DFT (LDA) run on monoclinic Br3Te (space group Cm, no. 8), at p = 0.5 GPa finished: cell volume per atom = 29.9 Å3/atom
DFT (LDA) run on tetragonal yttrium gold germanide (YAu2Ge2) (space group I4/mmm, no. 139), at p = 3 GPa finished: cell volume per atom = 18.4 Å3/atom
mBEEF run on tetragonal intermetallic Rh5Zn (space group P4/mmm, no. 123) finished: cell volume per atom = 13.5 Å3/atom
PET-OMAD-S (machine-learned potential) run on tetragonal intermetallic LaPdZnPb2 (space group I-4m2, no. 119) finished: cell volume per atom = 24.1 Å3/atom
DFT (r2SCAN) run on monoclinic intermetallic PtPd2Tl (space group C2/m, no. 12) finished: cell volume per atom = 16.6 Å3/atom
DFT (r2SCAN) run on tetragonal intermetallic Cu2PdZn4 (space group I4/mmm, no. 139) finished: cell volume per atom = 14.4 Å3/atom
DFT (LDA) run on rhombohedral Mg4O7Te (space group R3, no. 146) finished: cell volume per atom = 11.7 Å3/atom
Stillinger-Weber (force field) run on orthorhombic ordered HgS0.75Te0.25 (space group Amm2, no. 38) finished: cell volume per atom = 27.0 Å3/atom
DFT (PBEsol) run on orthorhombic barium radium selenide (BaRaSe2) (space group Pmmm, no. 47), superlattice with 3/3 periodicity finished: cell volume per atom = 36.8 Å3/atom
hybrid DFT (HSE06) run on tetragonal intermetallic Ti5Cr (space group P4/mmm, no. 123) finished: cell volume per atom = 16.3 Å3/atom
MS2 run on cubic intermetallic ScPtNiSn (space group F-43m, no. 216) finished: cell volume per atom = 16.2 Å3/atom
rev-vdW-DF2 run on CuAlTe2 (space group R3m), +4.5% uniaxial strain along [1-100] finished: cell volume per atom = 29.0 Å3/atom
r²SCAN-L run on CsCl-type AlRu, +0.5% (110) biaxial strain finished: cell volume per atom = 13.5 Å3/atom [lab value: unstrained AlRu (Pm-3m): volume 13.39 Å³/atom (diffraction)]
DFT (r2SCAN) run on tetragonal ordered W0.5Mo0.5Ru (space group P4/mmm, no. 123) finished: cell volume per atom = 14.7 Å3/atom
DFT (PBEsol) run on tetragonal calcium platinum tin silicide (CaPtSn2Si) (space group I4mm, no. 107) finished: cell volume per atom = 22.3 Å3/atom
hybrid DFT (HSE06) run on tetragonal H2LaO2Y (space group P-4m2, no. 115), superlattice with 1/1 periodicity finished: cell volume per atom = 13.6 Å3/atom
vdW-DF2 run on BaCdGa3 (space group I-4m2) finished: cell volume per atom = 28.4 Å3/atom
r²SCAN+rVV10 run on rhombohedral Fe2IKO6 (space group R3, no. 146) finished: cell volume per atom = 12.7 Å3/atom
DFT (r2SCAN) run on tetragonal ordered Hf1.5Zr0.5Rh (space group P4/mmm, no. 123) finished: cell volume per atom = 18.9 Å3/atom
DFT (r2SCAN) run on cubic vanadium palladium selenide (VPd3Se4) (space group P-43m, no. 215) finished: cell volume per atom = 24.9 Å3/atom
DFT (r2SCAN) run on trigonal titanium hafnium oxide (TiHf2O6) (space group P-31m, no. 162) finished: cell volume per atom = 11.5 Å3/atom
DFT (LDA) run on monoclinic ordered Ti2BiSb0.5As2.5 (space group Pm, no. 6) finished: cell volume per atom = 18.3 Å3/atom
DFT (PBEsol) run on Na3GaP2O8 (space group C2/m) finished: cell volume per atom = 11.1 Å3/atom [lab value: Na3GaP2O8 (P-1): volume 12.20 Å³/atom (293 K, diffraction)]
DFT (r2SCAN) run on YFe2Al2C (space group P4/mmm) finished: cell volume per atom = 13.6 Å3/atom
SevenNet-l3i5 (machine-learned potential) run on rhombohedral strontium aluminum tin oxide (SrAl2SnO6) (space group R3, no. 146) finished: cell volume per atom = 11.0 Å3/atom
MACE-MPA-0 (machine-learned potential) run on rhombohedral AsIn5N2P2 (space group R3m, no. 160) finished: cell volume per atom = 22.7 Å3/atom
DFT (r2SCAN) run on rhombohedral gold chromium sulfide (AuCrS2) (space group R-3m, no. 166), +1% (10-10) biaxial strain finished: cell volume per atom = 19.5 Å3/atom [lab value: unstrained AuCrS2 (R3m): volume 18.78 Å³/atom (diffraction)]
optB88-vdW run on tetragonal intermetallic Mg5Pd (space group P4/mmm, no. 123) (remark: doubtful: it relaxed to a cell whose proportions differ from the given one's by over 8%) finished: cell volume per atom = 20.0 Å3/atom
DFT (PBEsol) run on tetragonal intermetallic CrMoIr8 (space group P4/m, no. 83) finished: cell volume per atom = 13.9 Å3/atom
DFT (LDA) run on pyrite-type O2Pb finished: cell volume per atom = 12.2 Å3/atom [lab value: O2Pb (P42/mnm): volume 13.87 Å³/atom (diffraction)]
MS-B86bl run on rhombohedral lead hafnium oxide (PbHfO3) (space group R3m, no. 160), at p = 15 GPa finished: cell volume per atom = 13.2 Å3/atom [lab value: PbHfO3 (Pbam) at ambient pressure: volume 14.12 Å³/atom (diffraction)]
DFT (r2SCAN) run on AlGeP (space group Cm) finished: cell volume per atom = 21.4 Å3/atom